{"formula": "MoIn2O3", "sg": "P-1", "xc": "r2SCAN", "remark": "the magnetic order is undecided", "magnetic moment per atom [μB/atom]": 0.00}
{"formula": "MgCoS2", "sg": "R3m", "xc": "r2SCAN+rVV10", "largest site-resolved magnetic moment [μB]": 2.33, "saturation magnetic polarisation J_s [T]": 0.00, "magnetic energy difference ΔE = E_other − E_FM (lowest-energy other order) [meV per magnetic atom]": -87}
{"formula": "In2MnZnCu2O6", "sg": "Pm", "case": "start: r²SCAN+U", "xc": "spin-polarised G0W0@r2SCAN+U (with r2SCAN+U's spin-orbit coupling added)", "lowest unoccupied d level relative to the conduction band minimum from G₀W₀ on top of r²SCAN+U including spin-orbit coupling [eV]": 4.15}
{"formula": "PbNaCs4NS3", "sg": "P1", "xc": "r2SCAN", "computed minimum direct band gap [eV]": 1.36}
{"formula": "TiMnTe2", "sg": "P4/mmm", "xc": "r2SCAN+rVV10", "heat of formation [eV per atom]": -0.55}
{"formula": "PdNbO4", "sg": "Pnna", "xc": "r2SCAN", "volume [Å3/atom]": 12.5}
{"formula": "Ag4RuO5", "sg": "P-1", "xc": "HSE06", "heat of formation [eV per atom]": -0.30}
{"formula": "Cs3Mn3GaAsF9", "sg": "P2", "xc": "HSE06", "computed bandgap [eV]": 3.19}
{"formula": "Cu6Si8CO22F4", "sg": "P-1", "xc": "r2SCAN+U+rVV10", "volume [Å3/atom]": 12.7}
{"formula": "Ta3TiC", "sg": "P2_1/m", "xc": "r2SCAN", "heat of formation [eV per atom]": -0.39}
{"formula": "B2 AuSc", "xc": "r2SCAN", "heat of formation [eV per atom]": -0.86, "lab value": "formation enthalpy -152 kJ/mol"}
{"formula": "RbTlFeCrVO9P", "sg": "C2/m", "xc": "r2SCAN+U", "shear elastic modulus [GPa]": 23, "Young's modulus E [GPa]": 58}
{"formula": "Ga2GeO5", "sg": "Pnnm", "xc": "r2SCAN+U", "heat of formation [eV per atom]": -1.99}
{"formula": "Zn3CrP4", "sg": "P2_1/c", "xc": "r2SCAN+rVV10", "volume [Å3/atom]": 16.6}
{"formula": "AuCu2CoReGe", "sg": "P31m", "xc": "r2SCAN", "ρ_calc [g cm⁻³]": 12.87, "energy above the convex hull of competing phases [meV atom⁻¹]": 88, "cohesive energy per atom [eV per atom]": 4.53, "electronic density of states at the Fermi level N(E_F) [per eV per atom]": 0.37}
{"formula": "ZnB2O4 (zinc metaborate)", "sg": "R-3", "case": "NM calculation", "xc": "r2SCAN+U", "volume [Å3/atom]": 8.4}
{"formula": "C13Sb2H2Br6(0 1 7) surface", "sg": "P-1", "xc": "r2SCAN+rVV10", "γ_surf [J m-2]": 0.15}
{"formula": "Si3N4", "sg": "Pmn21", "xc": "HSE06", "computed minimum direct band gap [eV]": 5.77, "lab value": "Si3N4 (c (cubic), Fd-3m): band gap 4.8 eV"}
{"formula": "VAg2CaO4", "sg": "P1", "xc": "r2SCAN+U", "volume [Å3/atom]": 14.5}
{"formula": "beta-selenious anhydride", "xc": "diffusion Monte Carlo on cohesion (with LDA's fixed nodes, against r2SCAN+rVV10)", "DMC correction to E_coh [eV per atom]": -0.29}
{"formula": "FeGe", "sg": "P4/mmm", "xc": "r2SCAN", "ρ_calc [g cm⁻³]": 8.43, "energy above the convex hull of competing phases [meV atom⁻¹]": 346, "cohesive energy per atom [eV per atom]": 3.98, "electronic density of states at the Fermi level N(E_F) [per eV per atom]": 0.52}
{"formula": "IrNi11", "sg": "P-62m", "xc": "r2SCAN", "bulk elastic modulus [GPa]": 228}
{"formula": "PtTe", "sg": "P63/mmc", "case": "no spin", "xc": "r2SCAN+rVV10", "heat of formation [eV per atom]": -0.18}
{"formula": "CrPa2Si2", "sg": "Cmmm", "xc": "r2SCAN", "volume [Å3/atom]": 19.9}